Al2AsBi [P-4m2, no. 115]
functional: r2SCAN meta-GGA
remark: doubtful
static dielectric constant: 13

Co2Pt2PbGe [P-6m2, no. 187]
functional: r2SCAN meta-GGA
net magnetic moment: 0.6 μB/atom

TaW3S8 [Pmm2, no. 25]
functional: r2SCAN+D3(BJ)
volume: 18 Å³/atom

Cd5Hg3Te8 [Pm], Pm order with 33% unlike pairs
functional: vdW-DF-cx
remark: doubtful: it includes the strain energy of another functional's geometry
formation energy: -0.2 eV/atom

InGa7Se4S4 [Cm, no. 8], -2% uniaxial deformation along [010]
functional: PBE+D3(BJ)
volume: 23 Å³/atom

BaPbSn2O6 [P4/mmm, no. 123], -2% uniaxial deformation along [110]
functional: DFT (PBE)
mean electron effective mass: 0.21 m_e

Ga3V3P8 [P-6, no. 174]
functional: DFT (PBEsol)
formation energy: 0.0 eV/atom

Cd3STe2 [Cm, no. 8], +2.4% (001) biaxial strain
functional: r2SCAN meta-GGA
mean electron effective mass: 0.10 m_e

K2NiF4-type Sr2MnO4, +1% uniaxial deformation along [110]
functional: r2SCAN meta-GGA
volume: 13 Å³/atom
expt.: unstrained Sr2MnO4 (I4/mmm): volume 12.80 Å³/atom (diffraction)

HfZrNi6 [P-6m2, no. 187], under uniaxial strain of +3% in the [11-20] direction, other dimensions fixed
functional: DFT (PBEsol)
density of states within about 0.2 eV of the Fermi level: 0.279 states/eV per atom

CdSnSSe [P4/mmm, no. 123]
functional: SCAN
density of states within about 0.2 eV of the Fermi level: 0.157 states/eV per atom
mean Fermi velocity: 7.407 10⁵ m/s

W3MoS7Se [P3m1, no. 156]
functional: DFT (PBE)
hole mass (harmonic mean over directions): 0.835 m_e

Ca2TiCrO6 [P4/mmm, no. 123]
functional: DFT (PBEsol)
density: 4.223 g/cm³
mean distance to the nearest neighbour: 2.036 Å
lattice constant a: 3.782 Å
lattice constant c: 7.588 Å
mean distance from the Cr site to its 6 nearest neighbours: 1.882 Å

SrGe6N8 [Imm2, no. 44]
functional: MACE-MPA-0 (machine-learned potential)
formation energy: -0.2 eV/atom

Si7C [P3m1, no. 156], -1.6% uniaxial deformation along [11-20]
functional: GFN1-xTB (tight binding)
remark: doubtful: this method may have relaxed the cell to another structure than the given one
volume: 20 Å³/atom

Mg3PSb [Pmm2]
functional: PET-OMAD-S (machine-learned potential)
shear modulus (Hill average): 21.93 GPa
Young's modulus (Hill average): 56.32 GPa

GeSi11 [P-4m2, no. 115], +2.4% (001) biaxial strain
functional: GFN1-xTB (tight binding)
remark: doubtful: the gap is so narrow that the bands may be inverted
hole mass (harmonic mean over directions): 0.309 m_e

TiMoSi [P-62m, no. 189]
functional: RPBE
volume: 15 Å³/atom

SbVNbO6 [P-1, no. 2]
functional: PBE+U
formation energy: -2.5 eV/atom

wurtzite cadmium monoxide
functional: r2SCAN meta-GGA
lowest optical phonon at the zone centre (negative if imaginary): 57.83 cm⁻¹

wurtzite indium monophosphide [P63mc, no. 186]
functional: PBE0
theoretical smallest direct gap: 2.196 eV
expt.: InP (P63mc): band gap 1.42 eV (nanostructure, 300 K, photoluminescence)

YScN2 [Cm, no. 8]
functional: PET-OMat-S (machine-learned potential)
transverse speed of sound in a polycrystal: 4.973 km/s
elastic Debye temperature: 692.4 K

columbium, at p = 12 GPa
functional: DFT (PBEsol)
density of states within about 0.2 eV of the Fermi level: 1.398 states/eV per atom
mean Fermi velocity: 6.012 10⁵ m/s
Drude plasma energy (mean over directions): 9.967 eV
resistivity times mean free path, ρλ (mean over directions): 3.655 10⁻¹⁶ Ω m²
expt.: Nb (Im-3m) at ambient pressure: plasma energy 7.21 eV (from infrared Drude fit, optical), product of resistivity and mean free path 3.7 10⁻¹⁶ Ω m² (the empirical constant of Goodman and Kuhn)

PbZn2SSe2 [P-3m1, no. 164]
functional: DFT (PBE)
density of states within about 0.2 eV of the Fermi level: 0.062 states/eV per atom

TiWAl6 [C2/m]
functional: DFT (PBEsol)
volume: 15 Å³/atom

HfSnS4 [P2/m, no. 10]
functional: PBE+D3(BJ)
remark: without LO-TO splitting
highest zone-center phonon frequency: 326 cm-1

Lu2In2AlGaN6 [Pm], on the lattice of Sc2In2AlGaN6
functional: DFT (PBE)
mean distance to the nearest neighbour: 2.180 Å
mean distance from the Lu site to its 6 nearest neighbours: 2.280 Å

GeGa2Te4 [R-3m, no. 166], fixed GeSc2Te4 cell
functional: r2SCAN+rVV10
density of states within about 0.2 eV of the Fermi level: 0.525 states/eV per atom

orthorhombic Na2CrO4 [Cmcm]
functional: optB88-vdW
remark: doubtful
hole mass (harmonic mean over directions): 3.583 m_e

WMoS4, 2D sheet, -1% in-plane biaxial strain
functional: Stillinger-Weber (force field)
energy relative to the unstrained cell: 2.605 meV/atom
mean in-plane stress, positive in tension: -1.524 N/m

RuPtGeSi [P21], +1.5% biaxial strain in the (010) plane
functional: DFT (PBE)
energy relative to the unstrained cell: 4.281 meV/atom
mean in-plane stress, positive in tension: 3.223 GPa

Cr4S3Se3 [R3, no. 146], +0.8% uniaxial deformation along [0001]
functional: DFT (PBE)
theoretical smallest direct gap: 0.211 eV